Relaxed structures from a DFT study of Li on Y's site in Y3Al5O12 (Ia-3d)

They can include metastable forms and reference structures, such as a clean host or a free molecule. Learned potentials proposed many of the starting structures, and made any amorphous part.

A periodic cell (Al40LiO96Y23, charge -2), relaxed in r2SCAN:
160
Lattice="0 0 -12.0104 0 12.0104 0 12.0104 0 0" pbc="T T T"
Al 9.012 1.496 -12.007
Y 9.014 4.499 -12.001
Al 12.008 5.993 -12.009
Y 2.993 7.502 -11.998
Y 9.027 10.515 -11.996
Al 0.025 12.007 -11.973
Al 6.001 12.007 -12.001
Y 2.971 1.458 -11.926
O 0.591 7.778 -11.674
O 5.417 1.785 -11.641
O 6.609 4.213 -11.639
O 11.387 10.207 -11.646
O 1.782 11.622 -11.578
O 7.794 0.364 -11.402
O 4.223 5.626 -11.424
O 10.214 6.374 -11.409
O 9.588 2.642 -10.796
O 2.383 3.388 -10.792
O 8.395 8.64 -10.798
O 3.625 9.373 -10.811
Y 0.02 2.924 -10.482
Al 6.001 2.998 -10.502
Y 5.986 9.022 -10.503
Al 12.005 8.986 -10.521
O 11.62 0.658 -10.268
O 0.369 5.421 -10.225
O 6.377 6.603 -10.226
O 5.615 11.411 -10.214
O 3.368 1.249 -9.627
O 8.636 4.792 -9.612
O 2.667 7.19 -9.636
O 9.397 10.804 -9.607
O 7.218 2.395 -9.369
O 4.793 3.62 -9.375
O 10.77 8.397 -9.39
O 1.219 9.44 -9.397
Y 7.506 0 -9.008
Al 10.598 0.002 -9.015
Al 2.982 2.974 -9.001
Al 9.012 2.995 -9.006
Al 1.511 6.007 -9.01
Y 4.5 6.003 -9.008
Al 7.507 6.005 -9.006
Y 10.52 6.011 -9.009
Al 2.978 9.046 -9.012
Al 9.011 9.018 -9.012
Al 4.414 12.004 -9.006
Li 1.499 0.333 -8.682
O 1.217 2.484 -8.607
O 10.781 3.615 -8.632
O 4.795 8.386 -8.639
O 7.218 9.617 -8.644
O 9.396 1.208 -8.41
O 2.649 4.802 -8.383
O 8.633 7.221 -8.4
O 3.393 10.751 -8.35
O 5.616 0.598 -7.8
O 6.379 5.403 -7.787
O 0.371 6.591 -7.794
O 11.643 11.392 -7.759
Y 5.987 2.987 -7.511
Al 12.004 3.023 -7.496
Al 6 9.012 -7.512
Y 0.031 9.092 -7.55
O 3.625 2.641 -7.201
O 8.398 3.371 -7.219
O 2.391 8.616 -7.212
O 9.595 9.377 -7.223
O 10.217 5.638 -6.61
O 4.222 6.376 -6.592
O 7.795 11.649 -6.613
O 1.785 0.402 -6.522
O 11.387 1.807 -6.367
O 0.597 4.231 -6.352
O 6.608 7.795 -6.375
O 5.424 10.223 -6.366
Y 2.982 10.537 -6.085
Al 0.02 0.007 -6.035
Al 6 0.002 -6.014
Al 3.008 1.512 -5.985
Y 9.025 1.498 -6.021
Y 2.997 4.506 -6.012
Al 9.004 4.505 -6.008
Al 0.001 6.021 -6.012
Al 6.007 6.007 -6.005
Al 3.005 7.514 -5.996
Y 9.019 7.515 -6.018
Al 9.012 10.516 -6.01
O 11.403 7.8 -5.655
O 6.614 1.789 -5.637
O 5.409 4.219 -5.631
O 0.618 10.227 -5.621
O 4.231 0.377 -5.393
O 7.793 5.639 -5.399
O 1.791 6.378 -5.39
O 10.22 11.643 -5.388
O 2.405 2.656 -4.777
O 9.603 3.376 -4.789
O 3.616 8.652 -4.794
O 8.403 9.38 -4.795
Y 0.005 2.996 -4.502
Al 6.009 3 -4.503
Al 0.001 9.004 -4.519
Y 5.997 9.018 -4.509
O 0.353 0.625 -4.206
O 11.637 5.411 -4.22
O 5.64 6.608 -4.214
O 6.376 11.407 -4.216
O 8.633 1.221 -3.604
O 3.375 4.788 -3.597
O 9.371 7.218 -3.611
O 2.633 10.794 -3.587
O 4.796 2.398 -3.37
O 7.219 3.609 -3.369
O 1.213 8.395 -3.382
O 10.79 9.594 -3.382
Al 7.505 0.002 -3.002
Y 10.512 0 -3.005
Al 3.001 2.996 -2.987
Al 9.005 3.002 -3.001
Y 1.501 6.006 -3.003
Al 4.506 6.002 -3.002
Y 7.506 6.005 -3.003
Al 10.506 6.006 -3.007
Al 3.004 9.01 -3.015
Al 9.007 9.009 -3.007
Al 1.491 12.008 -3.001
Y 4.493 12.009 -2.998
O 10.79 2.416 -2.632
O 1.211 3.618 -2.63
O 7.221 8.401 -2.635
O 4.798 9.61 -2.634
O 2.63 1.214 -2.417
O 9.372 4.794 -2.4
O 3.375 7.216 -2.41
O 8.635 10.792 -2.405
O 6.379 0.609 -1.787
O 5.641 5.397 -1.79
O 11.636 6.598 -1.792
O 0.335 11.383 -1.817
Y 5.994 2.99 -1.493
Al 12.007 3.013 -1.494
Y 0.008 9.021 -1.506
Al 6.01 9.009 -1.5
O 8.404 2.633 -1.213
O 3.609 3.353 -1.208
O 9.605 8.636 -1.219
O 2.411 9.345 -1.23
O 10.217 0.369 -0.622
O 1.789 5.626 -0.614
O 7.791 6.373 -0.608
O 4.242 11.629 -0.611
O 0.611 1.796 -0.392
O 11.396 4.215 -0.356
O 5.407 7.79 -0.372
O 6.617 10.221 -0.368
Al 3 4.489 -0.004
Al 6.005 6.001 0.001
Al 9.002 7.508 0
Al 3.007 10.498 -0.022

A periodic cell (Al40LiO96Y23, charge -2), relaxed in r2SCAN:
160
Lattice="0 0 -12.0104 0 12.0104 0 12.0104 0 0" pbc="T T T"
Al 9.013 1.495 -12.005
Y 9.018 4.497 -11.999
Al 0.002 5.991 -12.004
Y 2.999 7.503 -12.004
Al 9.004 7.506 -12.008
Y 9.026 10.513 -11.995
Al 0.021 12.004 -11.978
Al 6.001 12.008 -12.003
Y 2.983 1.474 -11.938
O 0.598 7.78 -11.666
O 5.423 1.787 -11.647
O 6.609 4.216 -11.639
O 11.387 10.204 -11.65
O 1.787 11.609 -11.493
O 7.795 0.362 -11.404
O 4.224 5.633 -11.422
O 10.217 6.373 -11.406
O 9.593 2.636 -10.793
O 2.393 3.391 -10.803
O 8.399 8.639 -10.797
O 3.627 9.368 -10.816
Y 0.028 2.92 -10.466
Al 6.001 2.999 -10.503
Y 5.989 9.022 -10.506
Al 12.006 8.988 -10.52
O 11.64 0.627 -10.259
O 0.372 5.421 -10.222
O 6.38 6.607 -10.228
O 5.618 11.413 -10.216
O 3.374 1.246 -9.659
O 8.634 4.79 -9.616
O 2.653 7.205 -9.633
O 9.398 10.803 -9.607
O 7.219 2.394 -9.371
O 4.794 3.619 -9.375
O 10.78 8.397 -9.386
O 1.219 9.514 -9.409
Li 1.591 11.746 -9.332
Al 4.42 0.006 -9.009
Y 7.511 0.001 -9.008
Al 10.602 -0.001 -9.001
Al 2.977 2.964 -9.003
Al 9.013 2.994 -9.003
Al 1.512 6.004 -9.005
Y 4.501 6.008 -9.008
Al 7.509 6.006 -9.009
Y 10.52 6.003 -9.005
Al 2.982 9.036 -9.015
Al 9.014 9.017 -9.01
O 1.219 2.57 -8.618
O 10.771 3.616 -8.624
O 4.794 8.392 -8.641
O 7.219 9.616 -8.648
O 9.398 1.208 -8.409
O 2.668 4.82 -8.38
O 8.636 7.219 -8.402
O 3.366 10.765 -8.393
O 5.617 0.601 -7.801
O 6.378 5.408 -7.79
O 0.37 6.589 -7.791
O 11.608 11.353 -7.738
Y 5.988 2.989 -7.511
Al 12.005 3.026 -7.493
Al 6.002 9.013 -7.514
Y 0.02 9.091 -7.536
O 3.626 2.638 -7.204
O 8.396 3.372 -7.217
O 2.387 8.624 -7.223
O 9.585 9.368 -7.219
O 10.215 5.638 -6.606
O 4.224 6.385 -6.592
O 7.795 11.647 -6.614
O 1.782 0.39 -6.439
O 11.386 1.805 -6.367
O 6.609 7.798 -6.377
O 5.419 10.226 -6.375
O 0.593 4.233 -6.34
Y 2.972 10.553 -6.088
Al 0.023 0.004 -6.041
Al 6.002 0.005 -6.014
Al 3.007 1.514 -5.983
Y 9.027 1.496 -6.019
Y 2.996 4.51 -6.018
Al 9.003 4.504 -6.005
Al -0.001 6.019 -6.007
Al 6.006 6.01 -6.006
Al 3.002 7.521 -6
Y 9.015 7.513 -6.013
Al 9.014 10.515 -6.008
O 6.617 1.791 -5.636
O 5.409 4.222 -5.633
O 11.396 7.797 -5.649
O 0.613 10.216 -5.612
O 4.242 0.384 -5.393
O 7.791 5.639 -5.397
O 1.79 6.385 -5.392
O 10.215 11.644 -5.377
O 2.411 2.667 -4.775
O 9.604 3.376 -4.786
O 3.612 8.657 -4.796
O 8.404 9.379 -4.791
Y 0.007 2.991 -4.498
Al 6.011 3.003 -4.505
Y 5.996 9.02 -4.512
Al 12.008 8.999 -4.511
O 0.336 0.629 -4.186
O 11.638 5.413 -4.212
O 5.642 6.613 -4.215
O 6.38 11.403 -4.218
O 8.635 1.22 -3.598
O 3.377 4.796 -3.595
O 9.372 7.217 -3.605
O 2.632 10.797 -3.587
O 4.799 2.402 -3.37
O 7.221 3.611 -3.369
O 1.211 8.392 -3.376
O 10.79 9.595 -3.373
Al 1.491 0.002 -3.003
Y 4.494 0.002 -3.007
Al 7.506 -0.001 -3.002
Y 10.512 0.001 -2.998
Al 3.005 3.002 -2.991
Al 9.007 3.002 -2.998
Y 1.502 6.005 -3.003
Al 4.507 6.009 -3.003
Y 7.507 6.006 -3.002
Al 10.507 6.005 -2.999
Al 3.002 9.014 -3.018
Al 9.006 9.009 -3.004
O 10.79 2.417 -2.622
O 1.214 3.616 -2.624
O 7.22 8.401 -2.636
O 4.797 9.613 -2.635
O 2.634 1.217 -2.417
O 9.371 4.793 -2.395
O 3.376 7.222 -2.408
O 8.633 10.79 -2.4
O 6.377 0.606 -1.789
O 5.642 5.403 -1.79
O 11.638 6.599 -1.786
O 0.353 11.386 -1.799
Al 0.002 3.007 -1.487
Y 6 2.995 -1.496
Y 0.004 9.014 -1.504
Al 6.01 9.01 -1.503
O 8.403 2.631 -1.21
O 3.618 3.36 -1.212
O 9.604 8.634 -1.216
O 2.405 9.353 -1.228
O 10.219 0.367 -0.618
O 1.793 5.631 -0.615
O 7.794 6.372 -0.607
O 4.233 11.632 -0.612
O 0.62 1.784 -0.386
O 11.402 4.212 -0.351
O 5.41 7.791 -0.374
O 6.614 10.222 -0.369
Al 3.006 4.496 -0.008
Al 6.008 6.004 0.001
Al 3.009 10.497 -0.02

A periodic cell (Al20LiO48Y11, charge -2), relaxed in r2SCAN with forces of up to 0.15 eV/Å left:
80
Lattice="6.0052 6.0052 -6.0052 6.0052 6.0052 6.0052 6.0052 -6.0052 -6.0052" pbc="T T T"
O 11.633 0.62 -10.279
Al 10.591 -0.013 -9.03
O 13.226 2.538 -8.643
O 9.394 1.191 -8.441
Al 12.004 3.011 -7.521
O 8.404 3.328 -7.251
O 7.792 -0.38 -6.644
O 6.613 -4.226 -6.417
O 11.392 1.791 -6.394
O 12.6 4.214 -6.364
Al 9.008 -1.518 -6.041
Y 9.013 1.478 -6.032
Al 9.002 4.48 -6.045
Y 15.02 4.498 -6.021
Al 6.022 5.99 -5.994
O 6.601 1.767 -5.684
O 7.781 5.6 -5.548
O 10.222 -0.385 -5.432
O 13.798 6.36 -5.412
O 8.391 -2.622 -4.82
O 14.41 2.647 -4.803
O 9.618 3.352 -4.829
Y 6.022 -3.092 -4.493
Al 6.002 2.974 -4.534
Y 11.997 2.99 -4.513
O 6.375 -0.599 -4.237
O 12.35 0.609 -4.222
O 11.611 5.403 -4.225
O 9.384 7.248 -3.669
O 8.653 1.188 -3.644
O 15.399 4.783 -3.608
O 4.777 2.379 -3.401
O 7.218 3.494 -3.411
O 13.212 8.375 -3.391
Y 4.495 -0.015 -3.025
Al 7.511 -0.015 -3.023
Y 10.508 -0.01 -3.022
Al 8.98 3.023 -3.028
Li 7.475 5.772 -3.041
Al 10.412 5.996 -3.022
Y 13.505 5.989 -3.022
Al 8.979 8.96 -3.022
O 13.216 3.604 -2.654
O 4.767 -2.406 -2.646
O 10.786 2.393 -2.649
O 8.663 -1.204 -2.401
O 2.623 1.199 -2.441
O 9.357 4.751 -2.391
O 6.374 0.572 -1.808
O 5.643 5.35 -1.788
O 11.611 6.579 -1.814
Al 12 3.001 -1.516
Y 6.014 3.052 -1.547
Y 11.991 8.992 -1.532
O 8.39 2.6 -1.234
O 3.588 3.332 -1.23
O 9.617 8.628 -1.221
O 4.225 -0.395 -0.632
O 10.218 0.362 -0.624
O 7.783 6.375 -0.496
O 11.414 4.198 -0.365
Y 8.984 4.522 -0.086
Al 6.025 5.995 -0.06
Al 5.993 -0.007 -0.014
Al 9.007 1.494 -0.01
Al 11.998 5.98 -0.024
Al 9.001 7.5 -0.005
Y 2.976 1.452 0.059
O 5.413 1.777 0.325
O 11.388 10.193 0.343
O 6.609 4.197 0.369
O 10.231 6.37 0.59
O 9.588 2.643 1.19
Al 5.992 2.977 1.477
O 8.623 4.775 2.392
O 4.783 3.597 2.608
Al 9.005 2.984 2.973
Al 7.49 5.992 2.981
Al 9.01 8.995 2.991
O 6.345 5.372 4.18

A periodic cell (Al40LiO96Y23, charge -2), relaxed in r2SCAN:
160
Lattice="0 0 -12.0104 0 12.0104 0 12.0104 0 0" pbc="T T T"
Al 9.013 1.495 -12.007
Y 9.019 4.497 -12
Al 0.001 5.993 -12.004
Y 2.997 7.504 -12.002
Al 9.004 7.507 -12.009
Y 9.028 10.514 -11.997
Al 0.025 12.006 -11.978
Al 6.001 12.009 -12.003
Y 2.978 1.469 -11.928
O 0.598 7.783 -11.665
O 5.426 1.787 -11.649
O 6.61 4.216 -11.64
O 11.387 10.206 -11.649
O 1.784 11.615 -11.525
O 7.796 0.362 -11.403
O 4.223 5.633 -11.424
O 10.217 6.374 -11.406
O 9.592 2.637 -10.794
O 2.39 3.394 -10.802
O 8.399 8.64 -10.797
O 3.625 9.371 -10.813
Y 0.03 2.919 -10.47
Al 6.001 3 -10.504
Y 5.988 9.023 -10.506
Al 12.008 8.993 -10.518
O 11.633 0.633 -10.262
O 0.372 5.422 -10.222
O 6.379 6.608 -10.228
O 5.617 11.41 -10.215
O 3.393 1.261 -9.657
O 8.634 4.792 -9.615
O 2.653 7.206 -9.632
O 9.397 10.803 -9.606
O 7.218 2.394 -9.372
O 4.796 3.627 -9.377
O 10.781 8.397 -9.387
O 1.218 9.512 -9.4
Li 1.48 11.793 -9.075
Al 4.415 0.005 -9.009
Y 7.506 0 -9.008
Al 10.597 0 -9.007
Al 2.979 2.967 -9.005
Al 9.012 2.994 -9.006
Al 1.512 6.005 -9.007
Y 4.501 6.008 -9.008
Al 7.508 6.007 -9.009
Y 10.521 6.003 -9.008
Al 2.98 9.042 -9.015
Al 9.014 9.017 -9.011
O 1.22 2.552 -8.619
O 10.773 3.615 -8.627
O 4.793 8.395 -8.64
O 7.22 9.615 -8.646
O 9.397 1.206 -8.408
O 2.664 4.817 -8.381
O 8.637 7.22 -8.403
O 3.363 10.767 -8.379
O 5.616 0.598 -7.801
O 6.379 5.409 -7.79
O 0.371 6.592 -7.791
O 11.649 11.366 -7.767
Y 5.986 2.989 -7.513
Al 12.007 3.024 -7.497
Al 6.002 9.013 -7.513
Y 0.023 9.079 -7.536
O 3.627 2.639 -7.205
O 8.396 3.371 -7.219
O 2.388 8.622 -7.22
O 9.595 9.372 -7.222
O 10.216 5.637 -6.608
O 4.224 6.383 -6.592
O 7.795 11.646 -6.614
O 1.786 0.387 -6.47
O 11.39 1.803 -6.371
O 6.61 7.797 -6.377
O 5.418 10.225 -6.373
O 0.593 4.232 -6.345
Y 2.977 10.546 -6.081
Al 0.027 0.005 -6.045
Al 6 0.004 -6.015
Al 3.007 1.511 -5.989
Y 9.027 1.496 -6.021
Y 2.996 4.507 -6.017
Al 9.004 4.503 -6.008
Al -0.001 6.017 -6.008
Al 6.007 6.008 -6.007
Al 3.003 7.519 -6
Y 9.017 7.512 -6.016
Al 9.013 10.515 -6.011
O 6.617 1.789 -5.638
O 5.409 4.22 -5.634
O 11.399 7.796 -5.649
O 0.612 10.217 -5.618
O 4.239 0.381 -5.394
O 7.793 5.638 -5.399
O 1.79 6.382 -5.392
O 10.222 11.642 -5.394
O 2.409 2.661 -4.779
O 9.606 3.375 -4.789
O 3.613 8.655 -4.795
O 8.405 9.379 -4.794
Y 0.009 2.991 -4.501
Al 6.011 3.001 -4.506
Y 5.996 9.02 -4.511
Al 12.009 9 -4.513
O 0.342 0.626 -4.196
O 11.638 5.412 -4.214
O 5.642 6.611 -4.216
O 6.379 11.404 -4.219
O 8.637 1.218 -3.604
O 3.376 4.793 -3.598
O 9.373 7.218 -3.607
O 2.632 10.795 -3.589
O 4.798 2.4 -3.372
O 7.222 3.609 -3.371
O 1.212 8.393 -3.378
O 10.79 9.596 -3.377
Al 1.492 0.001 -3.004
Y 4.494 0.002 -3.004
Al 7.506 0 -3.005
Y 10.514 0 -3.003
Al 3.004 2.999 -2.991
Al 9.008 3.002 -3.001
Y 1.502 6.004 -3.003
Al 4.507 6.007 -3.005
Y 7.507 6.004 -3.003
Al 10.507 6.006 -3
Al 3.003 9.013 -3.016
Al 9.007 9.009 -3.005
O 10.791 2.417 -2.627
O 1.214 3.616 -2.627
O 7.22 8.401 -2.637
O 4.798 9.612 -2.635
O 2.633 1.216 -2.419
O 9.373 4.793 -2.397
O 3.376 7.22 -2.41
O 8.635 10.791 -2.404
O 6.379 0.606 -1.79
O 5.641 5.402 -1.792
O 11.638 6.601 -1.787
O 0.347 11.385 -1.808
Al 0.001 3.009 -1.489
Y 5.997 2.993 -1.496
Y 0.007 9.017 -1.504
Al 6.01 9.011 -1.502
O 8.405 2.632 -1.213
O 3.615 3.358 -1.212
O 9.605 8.635 -1.217
O 2.409 9.352 -1.229
O 10.22 0.368 -0.621
O 1.791 5.632 -0.616
O 7.794 6.372 -0.607
O 4.237 11.632 -0.612
O 0.617 1.789 -0.388
O 11.402 4.213 -0.353
O 5.409 7.792 -0.374
O 6.617 10.222 -0.369
Al 3.005 4.495 -0.009
Al 6.007 6.004 0
Al 3.008 10.5 -0.02

A periodic cell (Al20LiO48Y11, charge -1, net moment 1 μB), relaxed in HSE06 with forces of up to 0.15 eV/Å left:
80
Lattice="6.0052 6.0052 -6.0052 6.0052 6.0052 6.0052 6.0052 -6.0052 -6.0052" pbc="T T T"
O 11.63 0.663 -10.269
Al 10.602 -0.005 -9.027
Al 9.016 2.982 -9.012
O 13.208 2.485 -8.613
O 9.402 1.191 -8.418
Al 11.993 3.036 -7.499
O 8.418 3.329 -7.241
O 7.796 -0.381 -6.619
O 6.608 -4.196 -6.407
O 11.399 1.805 -6.373
O 12.612 4.223 -6.35
Al 9.009 -1.523 -6.015
Y 9.023 1.479 -6.035
Al 9.009 4.487 -6.038
Y 15.033 4.508 -6
Al 6.028 6.004 -5.976
O 6.608 1.779 -5.665
O 7.789 5.624 -5.605
O 10.223 -0.384 -5.411
O 13.818 6.37 -5.404
O 8.396 -2.644 -4.796
O 14.414 2.651 -4.793
O 9.605 3.35 -4.814
Y 6.012 -3.074 -4.492
Al 6.019 2.989 -4.512
Y 12.009 3.008 -4.507
O 6.369 -0.605 -4.224
O 12.36 0.625 -4.213
O 11.642 5.428 -4.221
O 8.671 1.155 -3.628
O 15.412 4.794 -3.601
O 9.319 7.2 -3.597
O 4.793 2.398 -3.375
O 7.246 3.453 -3.373
O 13.221 8.385 -3.372
Y 10.515 -0.055 -3.024
Y 4.51 0.007 -2.996
Al 7.51 -0.029 -3.011
Al 8.958 2.921 -3.045
Al 3.013 3.002 -3.001
Y 13.545 5.996 -3.012
Al 10.505 6.081 -3.047
Al 8.974 8.974 -2.993
O 4.778 -2.39 -2.64
O 10.774 2.46 -2.644
O 13.219 3.618 -2.65
Li 7.349 6.509 -2.587
O 8.655 -1.223 -2.394
O 2.636 1.206 -2.419
O 9.496 4.725 -2.365
O 6.387 0.589 -1.802
O 5.656 5.394 -1.77
O 11.641 6.605 -1.803
Al 12.007 3.025 -1.508
Y 6.022 3.084 -1.526
Y 12.018 9.012 -1.504
O 8.42 2.644 -1.207
O 3.595 3.345 -1.215
O 9.624 8.639 -1.204
O 4.239 -0.382 -0.612
O 10.224 0.364 -0.632
O 7.804 6.379 -0.558
O 11.374 4.224 -0.38
Al 6.016 0.013 -0.014
Y 2.968 1.458 0.037
Al 9.025 1.501 -0.006
Al 6.017 6.009 -0.036
Al 12.004 5.999 -0.002
Al 9.01 7.511 0.008
Y 8.954 4.513 0.059
O 5.41 1.79 0.347
O 6.617 4.216 0.393
O 11.403 10.208 0.364
O 10.219 6.37 0.61
O 9.596 2.643 1.214
Al 6.006 2.983 1.493
O 8.634 4.794 2.402
O 4.783 3.568 2.627
Al 7.494 6.009 3.001
O 6.338 5.369 4.171

A periodic cell (Al20LiO48Y11, charge -2), relaxed in HSE06 with forces of up to 0.15 eV/Å left:
80
Lattice="6.0052 6.0052 -6.0052 6.0052 6.0052 6.0052 6.0052 -6.0052 -6.0052" pbc="T T T"
O 11.646 0.639 -10.255
Al 10.6 -0.001 -9.011
O 13.227 2.53 -8.629
O 9.398 1.201 -8.425
Al 12.013 3.022 -7.503
O 8.412 3.337 -7.228
O 7.803 -0.364 -6.626
O 6.619 -4.209 -6.395
O 11.398 1.809 -6.37
O 12.609 4.222 -6.345
Al 9.014 -1.506 -6.02
Y 9.02 1.488 -6.013
Al 9.008 4.496 -6.029
Y 15.027 4.51 -6.002
Al 6.03 6.001 -5.973
O 6.604 1.782 -5.672
O 7.793 5.621 -5.538
O 10.223 -0.37 -5.409
O 13.81 6.369 -5.393
O 8.399 -2.616 -4.802
O 14.417 2.664 -4.788
O 9.624 3.363 -4.816
Y 6.026 -3.077 -4.48
Al 6.007 2.982 -4.513
Y 12.002 3.007 -4.494
O 6.377 -0.584 -4.216
O 12.354 0.621 -4.201
O 11.622 5.418 -4.21
O 8.669 1.193 -3.627
O 15.403 4.801 -3.593
O 9.371 7.246 -3.643
O 4.781 2.391 -3.379
O 7.223 3.472 -3.388
O 13.217 8.389 -3.369
Y 4.503 0 -3.006
Al 7.519 -0.001 -3.006
Y 10.513 0 -3.007
Al 3.009 3.005 -2.996
Al 8.986 3.037 -3.01
Li 7.523 6.014 -2.983
Al 10.422 6.004 -3.005
Y 13.511 6.002 -3.006
Al 8.985 8.972 -3.003
O 4.781 -2.394 -2.632
O 10.799 2.403 -2.636
O 13.218 3.619 -2.641
O 8.669 -1.194 -2.384
O 2.631 1.21 -2.422
O 9.372 4.761 -2.367
O 6.378 0.583 -1.795
O 5.642 5.366 -1.761
O 11.623 6.591 -1.802
Al 12.007 3.014 -1.499
Y 6.024 3.076 -1.535
Y 11.999 9.003 -1.515
O 8.398 2.615 -1.21
O 3.59 3.345 -1.21
O 9.623 8.645 -1.198
O 4.23 -0.375 -0.614
O 10.222 0.367 -0.602
O 7.793 6.388 -0.481
O 11.423 4.209 -0.346
Y 8.99 4.533 -0.075
Al 6.002 0.009 0.001
Al 9.016 1.506 0.008
Al 6.031 6.008 -0.038
Al 12.007 5.995 -0.007
Al 9.008 7.513 0.016
Y 2.984 1.47 0.07
O 5.42 1.795 0.34
O 6.619 4.207 0.383
O 11.398 10.201 0.36
O 10.234 6.378 0.607
O 9.596 2.659 1.205
Al 6.002 2.991 1.494
O 8.637 4.793 2.416
O 4.793 3.6 2.63
Al 9.014 2.998 2.99
Al 7.496 6.004 2.999
O 6.347 5.382 4.193

A periodic cell (Al20LiO48Y11, charge -1, net moment 1 μB), relaxed in HSE06 with forces of up to 0.10 eV/Å left:
80
Lattice="6.0052 6.0052 -6.0052 6.0052 6.0052 6.0052 6.0052 -6.0052 -6.0052" pbc="T T T"
O 11.641 0.63 -10.26
Al 10.6 0.005 -9.007
O 13.254 2.538 -8.644
O 9.405 1.205 -8.414
Al 12.023 3.013 -7.51
O 8.409 3.349 -7.231
O 7.808 -0.366 -6.614
O 6.614 -4.21 -6.413
O 11.405 1.8 -6.381
O 12.615 4.224 -6.358
Al 9.022 -1.504 -6.01
Al 6.012 -0.011 -5.998
Y 9.027 1.498 -6.019
Al 9.009 4.5 -6.028
Y 15.032 4.528 -5.989
Al 6.023 6.001 -5.97
O 6.609 1.785 -5.666
O 7.803 5.64 -5.508
O 10.228 -0.368 -5.4
O 13.799 6.384 -5.401
O 8.42 -2.649 -4.809
O 14.419 2.673 -4.785
O 9.619 3.374 -4.812
Y 6.018 -3.087 -4.486
Al 5.995 2.979 -4.516
Y 12.014 2.998 -4.51
O 6.387 -0.586 -4.211
O 12.345 0.632 -4.187
O 11.639 5.398 -4.21
O 9.503 7.288 -3.65
O 8.657 1.222 -3.626
O 15.408 4.81 -3.603
O 4.779 2.39 -3.377
O 7.204 3.518 -3.391
O 13.217 8.391 -3.363
Li 7.315 5.534 -3.06
Al 3.013 -3.007 -3.012
Al 8.954 -2.917 -2.969
Y 4.507 -0.009 -3.019
Al 7.511 0.032 -3.006
Y 10.514 0.054 -2.988
Al 8.973 3.04 -3.024
Al 15.022 3.021 -3.013
Al 10.508 5.923 -2.965
Y 13.544 6.01 -3.005
O 4.792 -2.402 -2.64
O 10.785 2.443 -2.64
O 13.223 3.624 -2.643
O 8.668 -1.153 -2.386
O 2.627 1.213 -2.417
O 9.305 4.821 -2.408
O 6.371 0.609 -1.79
O 5.662 5.349 -1.778
O 11.643 6.583 -1.794
Al 12.007 3.027 -1.505
Y 6.008 3.052 -1.52
Y 12.007 9.007 -1.501
O 8.4 2.644 -1.217
O 3.594 3.367 -1.229
O 9.604 8.659 -1.205
O 4.224 -0.371 -0.625
O 10.223 0.385 -0.61
O 11.411 4.217 -0.356
O 7.792 6.383 -0.432
Y 2.945 1.481 -0.076
Al 5.997 0.001 -0.007
Al 9.01 1.519 -0.001
Y 8.979 4.542 -0.034
Al 6.03 6.006 -0.039
Al 9.008 7.521 0.019
O 5.37 1.776 0.374
O 6.603 4.195 0.389
O 11.399 10.208 0.361
O 10.242 6.387 0.605
O 9.594 2.656 1.208
Al 6.001 2.978 1.498
O 8.638 4.795 2.409
O 4.764 3.542 2.631
Al 7.494 6 2.994
O 6.349 5.376 4.193

A periodic cell (Al20LiO48Y11, net moment 2 μB), relaxed in HSE06 with forces of up to 0.15 eV/Å left:
80
Lattice="6.0052 6.0052 -6.0052 6.0052 6.0052 6.0052 6.0052 -6.0052 -6.0052" pbc="T T T"
O 11.535 0.648 -10.287
Al 9.017 2.993 -9.002
Al 10.521 -0.045 -8.936
O 13.2 2.465 -8.637
O 9.39 1.197 -8.399
Al 11.995 3.028 -7.504
O 8.41 3.344 -7.232
O 7.789 -0.379 -6.625
O 6.583 -4.197 -6.371
O 11.402 1.8 -6.381
O 12.61 4.222 -6.358
Al 9.007 -1.514 -6.025
Y 9.005 1.488 -6.023
Al 8.993 4.496 -6.018
Y 15.018 4.495 -6.005
O 6.603 1.778 -5.665
O 7.76 5.639 -5.562
O 10.233 -0.38 -5.442
O 13.814 6.363 -5.405
O 8.403 -2.63 -4.798
O 14.414 2.653 -4.788
O 9.602 3.356 -4.805
Y 6.058 -2.935 -4.497
Al 6.019 2.993 -4.513
Y 12.008 3.006 -4.512
O 6.374 -0.614 -4.22
O 12.363 0.62 -4.226
O 11.637 5.419 -4.219
O 8.675 1.145 -3.632
O 15.389 4.793 -3.591
O 9.304 7.193 -3.593
O 4.79 2.404 -3.378
O 7.252 3.448 -3.372
O 13.229 8.39 -3.385
Y 10.513 -0.067 -3.069
Y 4.499 0.017 -2.988
Al 7.513 -0.025 -3.001
Al 8.964 2.913 -3.043
Al 3.003 2.995 -2.998
Y 13.513 5.997 -3.013
Al 10.5 6.078 -3.049
Al 8.98 8.975 -2.991
O 4.784 -2.382 -2.644
O 10.772 2.432 -2.642
O 13.211 3.607 -2.647
Li 7.499 6.499 -2.507
O 8.656 -1.222 -2.385
O 2.627 1.206 -2.413
O 9.486 4.728 -2.359
O 6.38 0.591 -1.801
O 5.716 5.42 -1.819
O 11.63 6.617 -1.808
Y 6.035 3.047 -1.534
Al 11.999 3.011 -1.508
Y 12.013 8.994 -1.516
O 8.43 2.64 -1.197
O 3.605 3.357 -1.219
O 9.617 8.633 -1.207
O 4.219 -0.374 -0.601
O 10.245 0.362 -0.577
O 7.82 6.379 -0.537
O 11.371 4.236 -0.397
Al 6.006 0.007 -0.011
Y 2.974 1.471 0.039
Al 9.021 1.497 0.005
Al 6.034 6.02 -0.035
Al 12.002 6.013 -0.011
Al 9.025 7.513 0.024
Y 8.957 4.514 0.065
O 5.404 1.786 0.349
O 6.611 4.214 0.37
O 11.417 10.211 0.351
O 10.23 6.367 0.618
O 9.649 2.606 1.232
Al 6.007 2.985 1.484
O 8.638 4.788 2.383
O 4.78 3.567 2.618
Al 7.503 6.009 2.974
O 6.341 5.377 4.145
Al 6.048 5.968 5.911
